## RbAlSi3O8 [P1]
the learned potential PET-MAD, at its own relaxed structure and not DFT's results
equilibrium volume predicted by a machine-learned interatomic potential: 16.26 A^3/atom
formation energy ΔEf with structures relaxed and evaluated by a machine-learned interatomic potential: -3.009 eV atom⁻¹
energy relative to competing phases from a machine-learning potential at its own optimized geometries: 40 meV atom⁻¹

## Nb₂CAs MAX phase [P6₃/mmc]
PBE results
modulus of rigidity (G): 121 GPa
Young's modulus: 304 GPa

## alpha-ZrNI [Pmmn]
r2SCAN+D3 results
density: 5.29 g cm⁻³
decomposition energy (negative if stable): -126 meV atom⁻¹
measured: density 5.31 g/cm³ (FeOCl type, X-ray density, X-ray powder diffraction)

## Ho₃Al₂ intermetallic [P4₂/mnm]
PBE results
bulk modulus B0: 61 GPa

## nickel aluminum fluoride NiAlF₆ [R3̄]
r2SCAN+U results
enthalpy of formation: -2.83 eV atom⁻¹

## ReCsO₂F₄ [Cm]
r2SCAN+rVV10 results
total magnetic moment per atom: 0.00 Bohr magnetons per atom

## FeCl₂·2H₂O [Immm]
r2SCAN+U+rVV10 results
V/N: 11.8 A^3/atom
measured: FeH4Cl2O2 (C2/m): volume 12.57 Å³/atom (diffraction)

## rubidium iron fluoride Rb₇Fe₂F₁₁ [I4/mmm]
r2SCAN+U results
V/N: 19.1 A^3/atom

## potassium palladium boride KPd₄B₄ [I4/m]
PBE results
enthalpy of formation: -0.03 eV atom⁻¹

## ordered In₀.₇₅Ga₀.₂₅Br [Pm]
r2SCAN+rVV10 results
total magnetic moment per atom: 0.00 Bohr magnetons per atom

## rubidium manganese telluride Rb₂Mn₅Te₆ [Cm]
PBE results
density: 4.54 g cm⁻³
decomposition energy (negative if stable): 27 meV atom⁻¹
cohesive energy per atom: 3.17 eV atom⁻¹

## potassium ruthenium oxide K₄RuO₄ [I4/m]
r2SCAN results
calculated minimum direct energy gap: 0.85 eV